{"formula": "Sr2Pd3AuSnGe3", "sg": "Cm", "xc": "r2SCAN", "calculated density [g/cc]": 8.116, "mean nearest-neighbor separation [Å]": 2.719, "a [Å]": 8.924, "length of lattice vector b [Å]": 8.901, "c [Å]": 11.49, "β (conventional cell) [deg]": 112.8}
{"formula": "HfCu2Ni", "sg": "Pmn2_1", "xc": "r2SCAN", "calculated density [g/cc]": 11.26, "mean nearest-neighbor separation [Å]": 2.532, "average nearest-neighbor distance around Ni (CN = 12) [Å]": 2.661, "average nearest-neighbor distance around Cu (CN = 12) [Å]": 2.667}
{"formula": "TeP2O6ClF", "sg": "P3", "xc": "HSE06+D3", "calculated density [g/cc]": 3.000, "mean nearest-neighbor separation [Å]": 1.616, "a [Å]": 5.183, "mean nearest-neighbour distance of F [Å]": 1.539, "mean nearest-neighbour distance of Cl [Å]": 1.975}
{"formula": "Ho2Fe6BC3", "sg": "P-6m2", "xc": "PBEsol", "calculated density [g/cc]": 9.844, "mean nearest-neighbor separation [Å]": 2.102, "a [Å]": 5.027, "c [Å]": 5.487, "average nearest-neighbor distance around B (CN = 6) [Å]": 2.035, "average nearest-neighbor distance around C (CN = 6) [Å]": 1.984}
{"formula": "Ba2SnTeS6", "sg": "Pmn21", "xc": "PBEsol", "calculated density [g/cc]": 4.651, "mean nearest-neighbor separation [Å]": 2.650, "a [Å]": 6.887, "length of lattice vector b [Å]": 6.514, "c [Å]": 11.36, "average nearest-neighbor distance around Te (CN = 3) [Å]": 2.543}
{"formula": "ZnMg3S4", "sg": "Fmm2", "xc": "HSE06", "calculated density [g/cc]": 2.521, "mean nearest-neighbor separation [Å]": 2.395, "average nearest-neighbor distance around Zn (CN = 4) [Å]": 2.366}
{"formula": "Nb2TiVS5O3", "sg": "Cm", "xc": "r2SCAN", "calculated density [g/cc]": 3.974, "mean nearest-neighbor separation [Å]": 2.066, "a [Å]": 7.367, "length of lattice vector b [Å]": 8.338, "c [Å]": 6.717, "β (conventional cell) [deg]": 93.32}
{"formula": "Sn4Cd2Te5S", "sg": "Cmmm", "xc": "r2SCAN", "calculated density [g/cc]": 6.279, "mean nearest-neighbor separation [Å]": 2.880, "a [Å]": 6.282, "length of lattice vector b [Å]": 18.34, "c [Å]": 6.290, "average nearest-neighbor distance around S (CN = 6) [Å]": 2.984}
{"formula": "Ti4Nb3MoFe4", "sg": "P2/m", "xc": "r2SCAN", "calculated density [g/cc]": 7.267, "mean nearest-neighbor separation [Å]": 2.524, "a [Å]": 5.376, "length of lattice vector b [Å]": 5.179, "c [Å]": 6.480, "β (conventional cell) [deg]": 90.09}
{"formula": "Ga6NSb3As2", "sg": "Pm", "xc": "r2SCAN", "calculated density [g/cc]": 5.552, "mean nearest-neighbor separation [Å]": 2.358, "a [Å]": 7.004, "length of lattice vector b [Å]": 4.058, "c [Å]": 9.970, "β (conventional cell) [deg]": 90.09}
{"formula": "Sc3CuZnCd2Si2", "sg": "Amm2", "xc": "r2SCAN", "calculated density [g/cc]": 5.638, "mean nearest-neighbor separation [Å]": 2.632, "a [Å]": 4.079, "length of lattice vector b [Å]": 11.77, "c [Å]": 6.685, "average nearest-neighbor distance around Zn (CN = 12) [Å]": 2.879}
{"formula": "Hf3TiPt6Ni6", "sg": "Fmm2", "xc": "r2SCAN", "calculated density [g/cc]": 15.46, "mean nearest-neighbor separation [Å]": 2.652, "a [Å]": 7.640, "length of lattice vector b [Å]": 7.750, "c [Å]": 15.28, "average nearest-neighbor distance around Ti (CN = 12) [Å]": 2.685}
{"formula": "Ga2AlAsP2", "sg": "C222_1", "xc": "PBEsol", "calculated density [g/cc]": 3.995, "mean nearest-neighbor separation [Å]": 2.376, "a [Å]": 5.520, "length of lattice vector b [Å]": 16.55, "c [Å]": 5.519, "average nearest-neighbor distance around P (CN = 4) [Å]": 2.367}
{"formula": "BaAlGaO4", "sg": "P6_3", "xc": "HSE06", "calculated density [g/cc]": 4.579, "mean nearest-neighbor separation [Å]": 1.919, "a [Å]": 5.266, "c [Å]": 9.000, "average nearest-neighbor distance around Al (CN = 4) [Å]": 1.749, "average nearest-neighbor distance around Ga (CN = 4) [Å]": 1.829}
{"formula": "Hf3ZrTi4Ge4", "sg": "Amm2", "xc": "r2SCAN", "calculated density [g/cc]": 8.659, "mean nearest-neighbor separation [Å]": 2.719, "a [Å]": 5.355, "length of lattice vector b [Å]": 5.353, "c [Å]": 14.84, "average nearest-neighbor distance around Hf (CN = 5) [Å]": 2.776}
{"formula": "Bi2SnO5", "sg": "Cmc2_1", "xc": "r2SCAN", "calculated density [g/cc]": 8.061, "mean nearest-neighbor separation [Å]": 2.056, "a [Å]": 16.61, "length of lattice vector b [Å]": 5.577, "c [Å]": 5.484, "average nearest-neighbor distance around Sn (CN = 4) [Å]": 1.965}
{"formula": "Na2AgAuPb2Se4", "sg": "P-1", "xc": "HSE06", "calculated density [g/cc]": 6.401, "mean nearest-neighbor separation [Å]": 2.647, "a [Å]": 4.970, "length of lattice vector b [Å]": 7.297, "c [Å]": 7.880, "average nearest-neighbor distance around Au (CN = 2) [Å]": 2.415}
{"formula": "Cu4In4SeS7", "sg": "Imm2", "xc": "r2SCAN", "calculated density [g/cc]": 4.884, "mean nearest-neighbor separation [Å]": 2.361, "a [Å]": 7.906, "length of lattice vector b [Å]": 7.913, "c [Å]": 11.05, "average nearest-neighbor distance around S (CN = 4) [Å]": 2.403}
{"formula": "Cs2RbTcO4", "sg": "I-42m", "xc": "HSE06", "calculated density [g/cc]": 4.380, "mean nearest-neighbor separation [Å]": 2.219, "a [Å]": 6.417, "c [Å]": 9.448, "average nearest-neighbor distance around Cs (CN = 4) [Å]": 2.932, "average nearest-neighbor distance around Rb (CN = 4) [Å]": 2.905}
{"formula": "Ag3Br4Cl", "sg": "Cm", "xc": "r2SCAN", "calculated density [g/cc]": 5.168, "mean nearest-neighbor separation [Å]": 2.570, "a [Å]": 11.58, "length of lattice vector b [Å]": 6.374, "c [Å]": 8.260, "β (conventional cell) [deg]": 134.3}
{"formula": "K5CuBi2", "sg": "R-3m", "xc": "HSE06", "calculated density [g/cc]": 3.666, "mean nearest-neighbor separation [Å]": 3.244, "a [Å]": 6.065, "c [Å]": 28.88, "average nearest-neighbor distance around K (CN = 8) [Å]": 3.783}
{"formula": "Zr6Ru2PtSi6", "sg": "Immm", "xc": "r2SCAN", "calculated density [g/cc]": 7.337, "mean nearest-neighbor separation [Å]": 2.558, "a [Å]": 5.315, "length of lattice vector b [Å]": 8.273, "c [Å]": 11.46, "average nearest-neighbor distance around Ru (CN = 4) [Å]": 2.394}
{"formula": "Cd4SeS3", "sg": "P-43m", "xc": "PBEsol", "calculated density [g/cc]": 5.060, "mean nearest-neighbor separation [Å]": 2.544, "a [Å]": 5.897, "average nearest-neighbor distance around S (CN = 4) [Å]": 2.534, "average nearest-neighbor distance around Se (CN = 4) [Å]": 2.615}
{"formula": "BaSrW2O8", "sg": "I-4", "xc": "r2SCAN", "calculated density [g/cc]": 6.306, "mean nearest-neighbor separation [Å]": 1.939, "a [Å]": 5.556, "c [Å]": 12.29, "average nearest-neighbor distance around Ba (CN = 8) [Å]": 2.721, "average nearest-neighbor distance around Sr (CN = 8) [Å]": 2.648}
{"formula": "Ca8As4BrClI2", "sg": "P2/m", "xc": "HSE06", "calculated density [g/cc]": 3.472, "mean nearest-neighbor separation [Å]": 3.001, "a [Å]": 7.539, "length of lattice vector b [Å]": 4.353, "c [Å]": 14.64, "β (conventional cell) [deg]": 99.88}
{"formula": "LaPd4AlIn", "sg": "I-4m2", "xc": "r2SCAN", "calculated density [g/cc]": 9.135, "mean nearest-neighbor separation [Å]": 2.775, "a [Å]": 6.786, "c [Å]": 5.577, "average nearest-neighbor distance around In (CN = 10) [Å]": 2.807, "average nearest-neighbor distance around Al (CN = 10) [Å]": 2.807}
{"formula": "MgZnW2O8", "sg": "P2", "xc": "HSE06", "calculated density [g/cc]": 7.346, "mean nearest-neighbor separation [Å]": 1.871, "average nearest-neighbor distance around Zn (CN = 6) [Å]": 2.122, "average nearest-neighbor distance around Mg (CN = 6) [Å]": 2.103}
{"formula": "Sr3Nb2O8", "sg": "R-3m", "xc": "r2SCAN", "calculated density [g/cc]": 4.686, "mean nearest-neighbor separation [Å]": 1.988, "a [Å]": 5.929, "c [Å]": 20.14, "average nearest-neighbor distance around Sr (CN = 4) [Å]": 2.537}
{"formula": "BaSrNH", "sg": "Cm", "xc": "PBEsol", "calculated density [g/cc]": 4.890, "mean nearest-neighbor separation [Å]": 2.614, "a [Å]": 6.563, "length of lattice vector b [Å]": 11.29, "c [Å]": 6.597, "β (conventional cell) [deg]": 90.70}
{"formula": "IrRh3P8", "sg": "P1", "xc": "HSE06", "calculated density [g/cc]": 6.993, "mean nearest-neighbor separation [Å]": 2.239, "a [Å]": 5.719, "length of lattice vector b [Å]": 5.776, "c [Å]": 5.820, "average nearest-neighbor distance around Rh (CN = 6) [Å]": 2.352}
{"formula": "B-V2O5", "xc": "r2SCAN", "calculated density [g/cc]": 4.236, "mean nearest-neighbor separation [Å]": 1.701, "a [Å]": 11.88, "length of lattice vector b [Å]": 4.649, "c [Å]": 5.319, "β (conventional cell) [deg]": 103.8, "measured": "a = 11.972, b = 4.702, c = 5.325 Å (powder, X-ray diffraction, on the paper's own axes); V2O5 (Pmmn): density 3.4 g/cm³ (given as relative density)"}
{"formula": "V2MoSi2", "sg": "P4/mbm", "xc": "r2SCAN", "calculated density [g/cc]": 6.294, "mean nearest-neighbor separation [Å]": 2.432, "a [Å]": 6.436, "c [Å]": 3.236, "average nearest-neighbor distance around V (CN = 6) [Å]": 2.497}